Simulation summary

LaSi2TaO8 in I-4m2, tetragonal, point defect V(Si)^0 (site 2 of 2), 48-atom supercell, referenced to the pure elements by r2SCAN -> formation energy 9.0 eV
InSc5N6 in C2/m, monoclinic, (100)-oriented surface, film thickness 4.8 Å by optB88-vdW -> work function φ 3.7 eV
NbTaAl2O8 in Cm, monoclinic, point defect Cd(Al) (site 1 of 2), site fraction 1/6 by AM05 (remark: doubtful: it includes the strain energy of another functional's geometry) -> ΔE_sub 7.6 eV
ordered Ge0.5Si2.5N4 in I-4, tetragonal, point defect V(Si)^0 (site 1 of 2), 28-site supercell by PBE -> cell spin magnetic moment 4 μ_B
AlIn5P6 in P-4m2, tetragonal, point defect Ga(Al), site fraction 1/4 by PBEsol -> unit-cell parameter a 4.108 Å, length of lattice vector c 17.41 Å, average distance from the dopant site to its 4 nearest neighbors 2.406 Å, change in average atomic volume -0.007 %
ordered CdS0.5Se0.5 in R3m, rhombohedral, (11-20)-oriented surface, film thickness 8.4 Å by HSE06@PBE -> computed electronic band gap 2.4 eV
ordered In0.5Ga0.5Sb in P3m1, trigonal, point defect Zn(In), site fraction 1/9 by r2SCAN -> ΔE_sub 0.3 eV
HfZrN2 in P-6m2, (11-20) surface, 4.7 Å film by PBEsol -> work function φ 3.8 eV
ordered Ge1.5Si1.5N4 in R3, rhombohedral, point defect In(Ge), site fraction 1/6 by LDA -> ΔE_sub 2.6 eV
Ni2PdPtSi3Ge in Pm, monoclinic by r2SCAN -> atomic volume 14 Å³ per atom
ordered Mg0.5Zn0.5O in P3m1, trigonal, (11-20)-oriented surface, film thickness 6.5 Å by HSE06 -> computed minimum direct band gap 3.891 eV; vs measured: Mg0.5Zn0.5O (alloy, P63mc): band gap 4.5 eV (film)
MgNi2Ga in Fm-3m, (110) surface, 4.1 Å film by PBEsol -> N(E) within ~0.2 eV of EF 0.571 states/eV per atom
Li2VAlO4 in Pmmn, (100) surface, 6.1 Å film by PBEsol -> magnetic moment 0.2 μ_B/atom
HfCu in Pm-3m, (110) surface, 4.5 Å film by PBE -> N(E) within ~0.2 eV of EF 1.476 states/eV per atom
anti-CdI2-type ditantalum carbide, point defect H(i)^0, 27-site supercell by PBEsol -> N(E) within ~0.4 eV of EF 0.271 states/eV per atom
PdBi in P6_3/mmc, hexagonal, point defect Pd(Bi)^0, supercell size: 32 atoms, chemical potential limit: Pd-rich by PBEsol -> formation energy 0.8 eV
Sn2GeS2Se4 in Cm, monoclinic, ultrathin sheet, 2L by HSE06@PBE -> computed minimum direct band gap 0.877 eV
CuIn3Y4 in Im-3m, cubic by PBEsol -> computed electronic band gap 0.0 eV
KYSO in P2/m by MACE-MPA-0 (machine-learned potential) -> K0 51 GPa
PbSbS2Br in C2/m, monoclinic, (100)-oriented surface, film thickness 20.5 Å by PBE0@PBE -> E_vac − E_VBM 5.9 eV
Cu3Au-type InAg3 by revPBE (remark: doubtful: the k-mesh, or the interpolation on it, may be too coarse) -> N(E) within ~0.4 eV of EF 0.299 states/eV per atom
Ir3Pt in P63/mmc, (0001) surface, 4.5 Å film by r2SCAN (remark: doubtful: it includes the strain energy of another functional's geometry) -> surface energy per unit area 1.9 J/m2
Al3Ga2InAs2P4 in P1, triclinic, point defect In(Al)^0 (site 3 of 3), 36-site supercell by PBEsol -> mean radial shift ⟨Δr⟩ of the defect's first neighbours (negative if inward) 0.134 Å, maximum host-atom displacement Δr_max 0.141 Å
AlBN2 in Pmc2_1, orthorhombic, point defect Ge(B), site fraction 1/8 by HSE06@PBE -> computed largest Eg near the Fermi energy 2.227 eV, computed HOMO-LUMO gap 1.297 eV, cell spin magnetic moment 1 μ_B, max. atomic spin moment ms 0.103 μ_B
antimony(III) selenide (Sb2Se3) in Pnma, orthorhombic, ultrathin sheet, 2L by rev-vdW-DF2 -> EA 4.6 eV; vs measured: Sb2Se3 (Pnma): electron affinity 4.15 eV
InGaS2 in Pmn21, (100) surface, 3.8 Å film by LAK (remark: doubtful: it includes the strain energy of another functional's geometry) -> surface energy per unit area 0.2 J/m2
KNaSe in F-43m by PBE -> unit-cell parameter a 7.351 Å
ordered Ga0.5Al0.5P in P3m1, trigonal, (11-20)-oriented surface, film thickness 7.7 Å by HSE06@PBE -> E_vac − E_VBM 6.2 eV
Ga6TeSe5 in Cm, monoclinic, ultrathin sheet, 1 layer thick by r2SCAN+D3(BJ) (remark: doubtful) -> E_vac − E_VBM 5.8 eV
InAl3Sb4 in Pmm2 by PBE -> formation energy from the elements -0.1 eV per atom
ordered AlP0.75As0.25 in R3m, rhombohedral by PET-OMat-S+D3(BJ) (machine-learned potential) -> K0 84 GPa
TiNbAl6 in C2/m, neutral Al vacancy (next to 8 Al, 3 Nb and 1 Ti), 24-atom cell by r2SCAN -> N(E) within ~0.4 eV of EF 0.467 states/eV per atom